Cu2Ag5In3 in #6 (under biaxial strain of +3% in the (001) plane) was studied in LDA, where its density of states within about 0.2 eV of the Fermi level equals 0.331 states/eV per atom.
Co3NiSi8 in #221 was studied in WC, where its density of states within about 0.4 eV of the Fermi level equals 0.304 states/eV per atom.
Within MACE-MPA-0 (machine-learned potential), ReB4 in Immm is found to have a shear modulus (Hill average) of 189.1 GPa and a Young's modulus (Hill average) of 467.6 GPa.
Within PBEsol, BaCa2Sn3O9 in P4/mmm is found to have a volume of 13.4 Å³/atom.
EuGe6C8 in #44 was studied in PBE+U, where its lattice constant a equals 7.222 Å, its lattice constant b equals 10.54 Å and its lattice constant c equals 5.579 Å.
Within PBE, Ba3CdV2O9 in #164 is found to have a density of 6.163 g/cm³, a mean distance to the nearest neighbour of 2.093 Å, a lattice constant a of 5.777 Å, a lattice constant c of 7.180 Å and a mean distance from the V site to its 6 nearest neighbours of 1.946 Å.
KLuAg8Sb4 in #12 (at 4.5 gigapascals) was studied in r²SCAN, where its density of states within about 0.4 eV of the Fermi level equals 0.166 states/eV per atom.
ordered Ge0.5625Si0.4375 in #6 (under biaxial strain of +2.4% in the (100) plane) was studied in PBEsol, where its volume equals 22.4 Å³/atom.
Within rev-vdW-DF2, a sheet of GeSb2Se4 (+2% uniaxial strain in its plane, at right angles to a shortest lattice vector) is found to have a mean distance to the nearest neighbour of 2.782 Å, a height between the outermost atoms of 10.44 Å, a shortest distance from Sb to its first shell of neighbours of 2.792 Å, a longest distance from Sb to its first shell of neighbours of 3.008 Å and a transverse strain in the plane of -0.463 %.
Within r²SCAN, YLuSi2O7 in #5 is found to have a mean electron mass of 0.51 m_e.
chromium(II) fluoride (CrF2) in #14 (under uniaxial strain of +2.25% in the [100] direction) was studied in PBEsol, where its largest spin moment on one atom equals 3.459 μB, its energy relative to the unstrained cell equals 0.550 meV/atom and its uniaxial stress, positive in tension equals 0.814 GPa. Measurements on CrF2 (P21/c) find an ordered moment of 3.6 μB (for Cr, give or take 0.2, at 1.9 K, by neutron diffraction, on a powder).
Within PBEsol, ordered Zr0.5Ti1.5VN3 in #25 (under biaxial strain of +1.6% in the (001) plane) is found to have a density of states within about 0.4 eV of the Fermi level of 0.600 states/eV per atom, an energy relative to the unstrained cell of 8.541 meV/atom and a mean in-plane stress, positive in tension of 8.904 GPa.
InBPSb in #160 was studied in PET-OMat-S+D3(BJ) (machine-learned potential), where its elastic constant C44 equals 33.68 GPa, its Poisson's ratio (Hill average) equals 0.253, its Vickers hardness (empirical estimate) equals 6.399 GPa, its longitudinal speed of sound in a polycrystal equals 4.894 km/s, its transverse speed of sound in a polycrystal equals 2.813 km/s and its elastic Debye temperature equals 334.1 K.
Within PBE+D3(BJ), ordered ZrS1.5Se0.5 in #164 is found to have a density of 4.459 g/cm³, a mean distance to the nearest neighbour of 2.594 Å, a lattice constant a of 3.573 Å, a lattice constant c of 24.09 Å and a mean distance from the Zr site to its 6 nearest neighbours of 2.607 Å.
Within PBE, Ca2ZnN2 in I4/mmm (+0.8% biaxial strain in the (001) plane) is found to have a hole mass (harmonic mean over directions) of 0.808 m_e, an energy relative to the unstrained cell of 0.799 meV/atom and a mean in-plane stress, positive in tension of 1.234 GPa.
Fe3Ga3N4Cl4 in #44 was studied in PBEsol, where its density of states within about 0.4 eV of the Fermi level equals 0.482 states/eV per atom, its spin polarisation near the Fermi level equals -20.76 % and its largest spin moment on one atom equals 3.340 μB.
Within rSCAN, Ge4S2SeTe in Pm (+1% biaxial strain in the (001) plane) is found to have a calculated smallest direct gap of 0.911 eV.
H2MnFeO4 in #26 (under uniaxial strain of -0.5% in the [010] direction) was studied in r²SCAN, where its net moment equals 0.12 μB/atom.
ZrTa3Si2 in #26 (under biaxial strain of +1.5% in the (001) plane) was studied in PBE, where its lattice constant a equals 5.226 Å, its lattice constant b equals 6.377 Å, its lattice constant c equals 6.212 Å, its density equals 11.07 g/cm³, its mean distance to the nearest neighbour equals 2.642 Å and its shortest distance from Zr to its first shell of neighbours equals 2.736 Å.
Ge5Si in P-3m1 (-3% biaxial strain in the (0001) plane) was studied in GFN1-xTB (tight binding), where its volume equals 23.0 Å³/atom.
Within PET-MAD-S 1.6 (machine-learned potential), ordered Y3Sc0.5Al0.5N4 in #10 (under uniaxial strain of +1.5% in the [100] direction) is found to have a volume of 13.6 Å³/atom.
Within PBE, ZnCo2Se4 in Fd-3m is found to have a volume of 18.9 Å³/atom.
Within SCAN, GaAlNAs in #156 (at the lattice parameters of GaAlNP) is found to have a density of states within about 0.2 eV of the Fermi level of 0.080 states/eV per atom.
Within PBE, alpha′-gallium(III) sulfide in #9 is found to have a volume of 23.0 Å³/atom. As measured, Ga2S3 (Cc) has a volume of 21.34 Å³/atom (294 K, diffraction).